## Sc2YN3 in P-3m1, #164
DFT (PBEsol) results
a-axis lattice constant: 3.256 Å
c: 15.95 Å

## In2NAs in R3m, Cd substituting for In (3-fold site), under -2% of biaxial strain in the (0001) plane (on the ordered crystal's own axes), 12.5% Cd
DFT (PBE) results
a-axis lattice constant: 3.847 Å
c: 20.38 Å
mean dopant–neighbour distance over the 3 closest atoms: 2.361 Å
change in average atomic volume: 0.527 %

## WTaSSe3 in P3m1, #156, arsenic replacing selenium (AsSe) (site 2 of 3), 1 out of 12
PBE+D3(BJ) results
a-axis lattice constant: 3.311 Å
c: 12.52 Å
mean dopant–neighbour distance over the 3 closest atoms: 2.639 Å
change in average atomic volume: -0.471 %

## Hf2S in P63/mmc, O substituting for S, 1 in 8
DFT (PBE) results
a-axis lattice constant: 3.363 Å
c: 11.66 Å
mean dopant–neighbour distance over the 6 closest atoms: 2.494 Å
change in average atomic volume: -2.240 %

## TaTiZrN3 in P3m1, #156
DFT (PBEsol) results
a-axis lattice constant: 3.094 Å
c: 7.599 Å

## W2S3Se in P-3m1, #164, arsenic replacing sulfur (AsS) (site 2 of 3), 4.17% As doping
PBE+D3(BJ) results
a-axis lattice constant: 3.193 Å
c: 24.47 Å
mean dopant–neighbour distance over the 3 closest atoms: 2.535 Å
change in average atomic volume: -0.049 %

## InMo6As in Pm-3, #200, mercury replacing indium (HgIn), 1 out of 4
DFT (PBEsol) results
a-axis lattice constant: 4.983 Å
mean dopant–neighbour distance over the 12 closest atoms: 2.800 Å
change in average atomic volume: -0.041 %

## TlSbO2 in P4mm, Pb substituting for Sb, under -2.25% of biaxial strain in the (001) plane (on the ordered crystal's own axes), 1 in 8
rev-vdW-DF2 results
a-axis lattice constant: 3.715 Å
mean dopant–neighbour distance over the 4 closest atoms: 2.327 Å

## Sr2SnS4 in Ama2
DFT (PBEsol) results
a-axis lattice constant: 9.946 Å
b-axis length: 10.25 Å
c: 7.209 Å
experiment: a = 9.977, b = 10.311, c = 7.243 Å (diffraction, on the paper's own axes)

## Ge7Si in C2/m, #12, antimony replacing germanium (SbGe) (site 3 of 5), 7.14% Sb doping
DFT (PBEsol) results
a-axis lattice constant: 11.31 Å
b-axis length: 8.036 Å
c: 8.244 Å
mean dopant–neighbour distance over the 4 closest atoms: 2.655 Å
change in average atomic volume: 3.861 %

## 3C-Ag
DFT (PBEsol) results
a-axis lattice constant: 4.053 Å
mass density: 10.77 g/cm3
mean NN distance: 2.866 Å
mean nearest-neighbour (NN) distance of silver for a coordination number of 12: 2.866 Å
experiment: a = 4.086 Å (fcc), density 10.5 g/cm³ (bulk)

## SnRh2Ir in I4/mmm, #139, silver replacing iridium (AgIr), 1 out of 8
DFT (PBEsol) results
a-axis lattice constant: 3.990 Å
c: 7.592 Å
mean dopant–neighbour distance over the 12 closest atoms: 2.827 Å
change in average atomic volume: 0.559 %

## HfCaO2F2 in R3m, #160
DFT (PBEsol) results
a-axis lattice constant: 3.668 Å
c: 18.54 Å

## HgRbF3 in Pm-3m, #221
DFT (PBE) results
a-axis lattice constant: 4.626 Å
mass density: 5.755 g/cm3
mean NN distance: 2.505 Å
mean nearest-neighbour (NN) distance of mercury for a coordination number of 6: 2.313 Å
experiment: a = 4.47 Å (cubic perovskite)

## AlY2LaO6 in R3, #146, strontium replacing yttrium (SrY) (site 1 of 2), 1 out of 6
r2SCAN meta-GGA results
a-axis lattice constant: 5.700 Å
c: 14.54 Å
mean dopant–neighbour distance over the 6 closest atoms: 2.498 Å
change in average atomic volume: 0.665 %

## TaMoPt4Si6 in Pm, Ga substituting for Si (site 3 of 6), 1 in 12
DFT (PBE) results
a-axis lattice constant: 5.541 Å
b-axis length: 3.546 Å
c: 9.354 Å
mean dopant–neighbour distance over the 8 closest atoms: 2.664 Å
change in average atomic volume: 0.619 %

## Sn3Ge5 in P3m1, #156
DFT (PBE) results
a-axis lattice constant: 4.289 Å
c: 14.28 Å

## BeSe in P6_3mc, #186, (0001) biaxial strain, ε∥ = -3%
DFT (PBEsol) results
a-axis lattice constant: 3.511 Å
c: 6.036 Å

## Mo5B2Si in Fmmm, #69
DFT (PBEsol) results
a-axis lattice constant: 8.483 Å
b-axis length: 8.491 Å
c: 11.03 Å

## Hg2STe in R3m, #160, bismuth replacing tellurium (BiTe), 1 out of 7
r2SCAN meta-GGA results
a-axis lattice constant: 4.409 Å
c: 21.99 Å
mean dopant–neighbour distance over the 4 closest atoms: 2.802 Å
change in average atomic volume: 0.283 %

## W4Se7Te in Pm, #6
r2SCAN+D3(BJ) results
a-axis lattice constant: 5.758 Å
b-axis length: 3.328 Å
c: 13.27 Å
conventional unit cell angle β: 90.04 °

## Na2Li4InSb in R-3m
DFT (PBEsol) results
a-axis lattice constant: 4.808 Å
c: 24.21 Å
mass density: 3.190 g/cm3
mean NN distance: 2.935 Å
smallest interatomic separation: 2.924 Å

## TiP-type ZrAs
r2SCAN meta-GGA results
a-axis lattice constant: 3.831 Å
c: 12.90 Å
experiment: a = 3.8, c = 12.87 Å (hexagonal)

## MnNbBaAs2 in I-4m2, #119
DFT (PBEsol) results
a-axis lattice constant: 3.981 Å
c: 13.72 Å
mass density: 6.642 g/cm3
mean NN distance: 2.711 Å
smallest interatomic separation: 2.548 Å

## MnPTe3, 2D form
DFT (PBE) results
a-axis lattice constant: 6.817 Å
height difference Δz between the highest and lowest atoms: 3.548 Å

## zincblende MgSe, aluminum replacing magnesium (AlMg), 12.5% Al doping
DFT (PBEsol) results
a-axis lattice constant: 5.939 Å
mean dopant–neighbour distance over the 4 closest atoms: 2.499 Å
change in average atomic volume: 0.139 %

## InGaAlN3 in P3m1, Pb substituting for Ga, 1 in 4
DFT (PBEsol) results
a-axis lattice constant: 3.314 Å
c: 8.180 Å
mean dopant–neighbour distance over the 4 closest atoms: 2.225 Å
change in average atomic volume: 4.713 %

## Ti2PbSrO6 in Pmm2, #25
r2SCAN meta-GGA results
a-axis lattice constant: 3.910 Å
b-axis length: 7.833 Å
c: 4.023 Å

## ZnCd2MgTe4 in I-4, #82, bismuth replacing tellurium (BiTe), 12.5% Bi doping
DFT (PBEsol) results
a-axis lattice constant: 6.304 Å
c: 13.11 Å
mean dopant–neighbour distance over the 4 closest atoms: 2.799 Å
change in average atomic volume: 0.689 %

## Ge2Si in I-4m2, Sb substituting for Ge (next to 4 Si), 5% Sb
r2SCAN meta-GGA results
a-axis lattice constant: 3.975 Å
c: 16.85 Å
mean dopant–neighbour distance over the 4 closest atoms: 2.594 Å
change in average atomic volume: 1.841 %

## Zr4CrN5 in Immm
DFT (PBEsol) results
a-axis lattice constant: 3.169 Å
b-axis length: 4.510 Å
c: 15.73 Å
mass density: 7.192 g/cm3
mean NN distance: 2.206 Å
smallest interatomic separation: 2.149 Å

## SnGeBr2I2 in P2/m, #10, antimony replacing tin (SbSn), 1 out of 4
rVV10 results
a-axis lattice constant: 6.580 Å
b-axis length: 4.342 Å
c: 7.514 Å
mean dopant–neighbour distance over the 6 closest atoms: 3.082 Å
change in average atomic volume: 0.369 %